Simulation summary

| Crystal | Space group | Theory | V/N [Å^3/atom] | experimental value |
|---|---|---|---|---|
| Mg2FeH6 | Fm-3m | HSEsol | 7.0 | volume 7.38 Å³/atom (diffraction) |
| Al8SbAs7 | F-43m | r²SCAN | 23.7 | - |
| potassium tetratitanate (K2Ti4O9) | C2/m | HSE | 13.4 | - |
| Hf3CuO | Cmcm | r²SCAN | 15.8 | - |
| BaSc2(SeO3)4 | P-1 | r2SCAN+rVV10 | 15.4 | - |
| V5Mn4Os | P4/mmm | r²SCAN | 13.3 | - |
| Ba4P2O | Cmce | r²SCAN | 31.9 | - |
| CuAl2-type Ta2Ni | I4/mcm | r²SCAN | 15.4 | volume 15.55 Å³/atom (diffraction) |
| LaPd5 | P6/mmm | r²SCAN | 18.4 | volume 17.97 Å³/atom (diffraction) |
| NdCo12B6 | R-3m | r²SCAN | 9.9 | - |
| Na4LiH5 | Immm | r²SCAN | 12.7 | - |
| CaIrO3 | Cmcm | HSE | 11.3 | volume 11.34 Å³/atom (298 K, diffraction) |
| LiCaBi | Pnma | r²SCAN | 26.0 | - |
| Ni5Sb2 | C2/m | r²SCAN | 13.3 | Ni5Sb2 (C2): volume 13.62 Å³/atom (diffraction) |
| Na6OTe2 | P-3m1 | r2SCAN+rVV10 | 22.8 | - |
| antiperovskite Sc3AlC | - | r²SCAN | 18.2 | - |
| triarsenic acid (H5As3O10) | P-1 | r2SCAN+rVV10 | 9.9 | volume 10.29 Å³/atom (diffraction) |
| Ru3Al2Ge4 | Cmcm | r²SCAN | 15.1 | - |
| Rb2CeO3 | Cmc21 | HSE | 21.8 | - |
| InGaSeS2 | Cmc21 | r2SCAN+rVV10 | 23.3 | - |
| rubidium hexabromotellurate (Rb2TeBr6) | I4/m | r²SCAN | 35.8 | - |
| Ag2CdSnTe4 | I-4 | r2SCAN+rVV10 | 33.4 | - |
| Cd3Zn2TeSe4 | P1 | HSE06+D3 | 26.3 | - |
| FeCo4Ni7 | P-1 | r²SCAN | 10.7 | - |
| CaMn2Ge2 | I4/mmm | r²SCAN | 18.9 | volume 18.92 Å³/atom (diffraction) |
| Sc3Ga | P63/mmc | r²SCAN | 21.1 | - |
| SrCoRuO5 | P21/c | r²SCAN | 12.2 | - |
| KLi2Sb | Fm-3m | r2SCAN+rVV10 | 22.9 | - |
| CoZn3 | I4/mmm | r²SCAN | 12.7 | - |
| LiSiBO4 | I-4 | r2SCANh | 9.3 | volume 9.29 Å³/atom (diffraction) |
| lanthanum chromate(V) (LaCrO4) | P21/c | HSE | 13.7 | - |
| ScZr6N8 | Fm-3m | r²SCAN | 12.5 | - |